Computed values

Formula; Space group; Method; Remark; Result; observed
CaTi2O4; Cmcm; r2SCAN+U, at 300 K with vibrations; -; mean atomic volume at room temperature including lattice vibrations from r2SCAN with a Hubbard U correction 11.19 Å³ per atom; volume 10.87 Å³/atom (diffraction)
Gd2RhAl6Si4; R-3m; DFT (r2SCAN); -; ΔEf -0.52 eV per atom; -
PdO2; P42/mnm; DFT (r2SCAN); the magnetic order is undecided; magnetization M 0.05 μB/atom; -
MgBeTe2; I-42d; hybrid DFT (HSE06); -; cell volume per atom 27.5 Å³ per atom; -
Pd5Te2 (311) surface; C2/c; DFT (r2SCAN); -; γ_surf 0.54 J/m^2; -
Ba2SbBr; R-3m; r2SCAN+rVV10; -; calculated bandgap 1.12 eV; -
Sc2RhIn; P4/mmm; r2SCAN with the coupling to phonons; -; electronic heat capacity coefficient calculated with r2SCAN, after any correction for spin-orbit interaction 9.88 mJ/(mol K²); -
monoclinic AlNbO4; -; DFT (r2SCAN); -; LTC in the direction of easiest heat flow at room temperature from the phonon Boltzmann equation at the r2SCAN level 21.16 W/(m K); -
tetragonal Fe2B; I4/mcm; DFT (r2SCAN); -; "ρ 7.41 g cm⁻³; E_hull (compound itself excluded from the hull) -28 meV/atom; crystal binding energy relative to isolated atoms 5.42 eV per atom; density of states at the Fermi level 0.51 per eV per atom"; density 7.43 g/cm³
Cu2HgSnTeS3; Cm; Meep, on r2SCAN; -; "WGP ER (λ = 365 nm) 16.6 dB; TM transmittance of the wire-grid polarizer at 365 nm 73 %"; -
TiCrC2; P63/mmc; DFT (r2SCAN); -; B0 258 GPa; -
Ba2ZnN2; I4/mmm; hybrid DFT (HSE06); -; magnetization M 0.00 μB/atom; -
BaTi2O5; Pnma; r2SCAN, on the structure from r2SCAN; -; high-frequency dielectric constant calculated with r2SCAN 4.37; -
barium monoferrite (BaFe2S4); I4/m; hybrid DFT (HSE06); -; calculated bandgap 2.36 eV; -
ordered Ba1.5Sr0.5LuBiO6; P-4m2; DFT (r2SCAN); -; "ρ 7.89 g cm⁻³; E_hull (compound itself excluded from the hull) 22 meV/atom; crystal binding energy relative to isolated atoms 5.41 eV per atom"; -
YCu2Ge2; I4/mmm; DFT (PBEsol); -; "shear modulus G 61 GPa; elastic modulus (E) 154 GPa"; -